Computed values

| Crystal | Symmetry | System | Functional | Remark | Result | measured |
|---|---|---|---|---|---|---|
| AgAsClIn | I2₁2₁2₁, #24 | (001) biaxial strain, ε = +1% | PET-OMat-S (machine-learned potential) | - | volume 30.5 Å³/atom | - |
| ordered SnZr₀.₅Ti₀.₅O₃ | Pmm2, #25 | +1.5% [010] uniaxial strain | DFT (PBEsol) | - | volume 13.6 Å³/atom | - |
| TaNbC | P3m1 | - | DFT (PBE) | - | density of states within about 0.4 eV of the Fermi level 0.375 states/eV per atom | - |
| InTe (indium monotelluride) | - | sheet | PET-OMAD-S+D3(BJ) (machine-learned potential) | without LO-TO splitting | top optical phonon 209 cm-1 | - |
| WN (tungsten mononitride) | P6₃mc, #186 | -1% [0001] uniaxial strain | PET-OMat-S (machine-learned potential) | - | volume 10.2 Å³/atom | unstrained WN (P-6m2): volume = 10.23 Å³/atom (diffraction) |
| CoCuIn | P3m1 | +1% biaxial strain in the (0001) plane | DFT-LDA | - | volume 13.4 Å³/atom | - |
| B₄CoFe₃ | Pm, #6 | +2% [001] uniaxial strain | BLYP | - | calculated band gap 0.00 eV | - |
| HfO₄Sn | Cmmm, #65 | under uniaxial strain of +3% in the [100] direction, other dimensions fixed | DFT-LDA | - | calculated smallest direct gap 1.753 eV | - |